Computed values

CuMgRuZn (Pmmm), +3.6% biaxial strain in (001), no Poisson relaxation by vdW-DF2 => density of states within about 0.2 eV of the Fermi energy 0.514 states/eV per atom, average Fermi velocity 3.651 10⁵ m/s, strain energy 26.02 meV atom⁻¹, average in-plane normal stress (+ tensile, − compressive) 7.009 GPa
BaIrPtO6 (P312) by DFT-LDA => computed energy gap 0.00 eV
Pd3Se5Te (R3) by HSE (remark: doubtful: it includes the strain energy of another functional's geometry) => E_f -0.31 eV per atom
CsSbTe2 (R3m), under +2.4% shear between [0001] and [11-20] by DD-RSH-CAM => computed direct gap Eg,dir 1.626 eV
Mg2Pt3Si (R-3m) by PET-OMat-S (machine-learned potential) => modulus of rigidity (Hill average) 68.80 GPa, VRH Young's modulus 178.7 GPa, elastic stiffness coefficient c11 263.4 GPa, elastic stiffness coefficient c12 83.46 GPa, elastic stiffness coefficient c13 90.26 GPa, elastic stiffness coefficient c33 275.7 GPa
Co2Ga4NiY (R-3m), -0.5% [0001] uniaxial strain by r²SCAN => mean lateral strain ε_lat 0.096 %
Hf3GeO8 (I-42m) by MS-PBEl => volume 10.8 Å^3/atom
ScInGaAlAs4 (Pm) by PBE0 => computed direct gap Eg,dir 2.032 eV
W3ZrS7Te (P3m1), +0.8% biaxial strain in the (0001) plane by r2SCAN+D3(BJ) => ε⊥ (normal to the (0001) plane) -0.296 %
Al5As5InSb (P3m1), P = 4 GPa by TASK => onset of the high-absorption region (α ≥ 10/μm) 3.663 eV, reflectance at 589 nm 23.61 %, optical constant n at 589 nm 2.891, optical constant k at λ = 589 nm 0.002, optical constant n at 193 nm 2.095, optical constant k at λ = 193 nm 2.752
F4Ge (C2/c) by B3LYP => computed direct gap Eg,dir 8.225 eV
crystalline borazine (BH2N), P = 2 GPa by r2SCAN+D3(BJ) => average electron effective mass 1.33 m_0
AlIn2N3 (P3m1) by DFT-LDA => average electron effective mass 0.08 m_0
Co6MgTa (P4/mmm) by SevenNet-0 (machine-learned potential) (remark: without LO-TO splitting) => highest optical phonon frequency at Γ 338 cm-1
C5GeSn2 (Amm2) by r²SCAN => volume 12.3 Å^3/atom
MnNi8PdPt2 (Amm2) by MACE-MPA-0 (machine-learned potential) (remark: without LO-TO splitting) => highest optical phonon frequency at Γ 245 cm-1
C7H7N5O2S (P-1), at 6 GPa by OFR2 => computed direct gap Eg,dir 3.369 eV
NaHoO2 (R-3m) by r2SCAN50 => computed energy gap 8.96 eV
Hg2STe (I-42d) by GGA-PBEsol => crystallographic density Dx 7.830 g/cm3, average nearest-neighbor distance 2.629 Å, unit-cell parameter a 6.207 Å, c-axis length 12.35 Å, average distance from the Hg site to its 4 nearest neighbors 2.688 Å
moganite (SiO2) (C2/c) by v2-sregTM => computed direct gap Eg,dir 6.105 eV; vs measured: SiO2 (P42/mnm): optical gap = 8.75 eV (single crystal, 290 K, optical absorption threshold)
Sc4Ag2AuAl (R-3m) by GGA-PBEsol => computed energy gap 0.00 eV
3R-NbS2 (R3m), at 2 GPa by rev-vdW-DF2 => density of states within about 0.2 eV of the Fermi energy 0.911 states/eV per atom, average Fermi velocity 2.407 10⁵ m/s
Ta3Zn (Pm-3n) by PET-MAD-S 1.6 (machine-learned potential) => volume 16.9 Å^3/atom
RbMgCrF6 (P312) by GGA-PBEsol => bulk elastic modulus 40 GPa